Within WC, a sheet of CdGeI₄ is found to have a calculated min. direct gap of 2.401 eV. SnSi₂CGe₂ (space group I-4m2) was studied in AM05, where its density of states N(E) averaged over approximately EF ± 0.2 eV equals 0.262 states/eV per atom. Within PBEsol, Rb2Au2I5Cl (space group Cm) (-3% biaxial strain in the (100) plane, other dimensions held) is found to have an energy relative to the unstrained structure of 11.59 meV atom⁻¹ and an average of the two in-plane principal stresses (tension taken as positive) of -1.814 GPa. Y₂SiWO₈ (space group I-4) (+0.5% uniaxial strain along [001]) was studied in PBEsol, where its strain averaged over the two transverse directions equals -0.112 %. NbSnS₄ (space group Cmmm) was studied in PBEsol, where its formation energy equals -0.6 eV/atom. Pb₂SSe (space group P4/mmm) (+1.2% biaxial strain in the (110) plane) was studied in LDA, where its cell length a equals 4.224 Å, its unit-cell edge length c equals 6.011 Å, its density equals 8.135 g/cm³, its nearest-neighbor distance averaged over all atoms equals 2.966 Å, its minimum first-shell distance around Se equals 2.966 Å and its longest Se–X distance (X = first-shell neighbor) equals 3.008 Å. Within PBE, SiZrO₄ (space group I-4m2) (-1.2% biaxial strain in the (001) plane) is found to have a lowest q = 0 optical phonon frequency ν_opt (minus sign if imaginary) of 165.7 cm-1. orthorhombic SiSe₂ (-0.75% biaxial strain in the (001) plane) was studied in rev-vdW-DF2, where its lowest q = 0 optical phonon frequency ν_opt (minus sign if imaginary) equals 57.43 cm-1. Within HSE06@PBE, InAl₃O₆ (space group R3) is found to have a calculated band gap of 5.4 eV. Within PBEsol, Pd₂NiPtGe₄ (space group Pm) (-2.4% biaxial strain in the (001) plane) is found to have a cell length a of 5.474 Å, a lattice parameter b of 3.499 Å, a unit-cell edge length c of 6.258 Å, a density of 10.49 g/cm³, a nearest-neighbor distance averaged over all atoms of 2.423 Å and a minimum first-shell distance around Pt of 2.509 Å. Hf₂SSe₃ (space group P3m1) (-0.5% biaxial strain in the (0001) plane) was studied in GW (G0W0 from PBE), where its calculated band gap equals 0.9 eV. Experimentally, unstrained Hf2SSe3 (alloy, P-3m1) has a band gap of 1.35 eV (300 K, optical absorption edge). Within PBEsol, T-La₂CuO₄ (space group I4/mmm) is found to have a cell length a of 3.758 Å, a unit-cell edge length c of 13.05 Å, a density of 7.303 g/cm³, a nearest-neighbor distance averaged over all atoms of 2.124 Å, a minimum first-shell distance around Cu of 1.879 Å and a longest Cu–X distance (X = first-shell neighbor) of 1.879 Å. Measurements on it find a = 3.77, c = 13.25 Å (K2NiF4 type). Measurements on La2CuO4 (Cmce) find a density of 7.03 g/cm³ (single crystal, annealed in N2). Within r²SCAN, Ag₂SnBr₆ (space group Fm-3m) is found to have a calculated band gap of 1.1 eV. Within HSE06@PBE, CsRbSnClI₅ (space group Imm2) is found to have a calculated band gap of 1.1 eV. ZrSnSe4 (space group P2/m) (+3% biaxial strain in the (100) plane, other dimensions held) was studied in r²SCAN (remark: doubtful: the k-mesh, or the interpolation on it, may be too coarse), where its density of states N(E) averaged over approximately EF ± 0.2 eV equals 0.175 states/eV per atom. Within HSE06, ScInO₃ (space group R3c) is found to have a calculated band gap of 4.4 eV.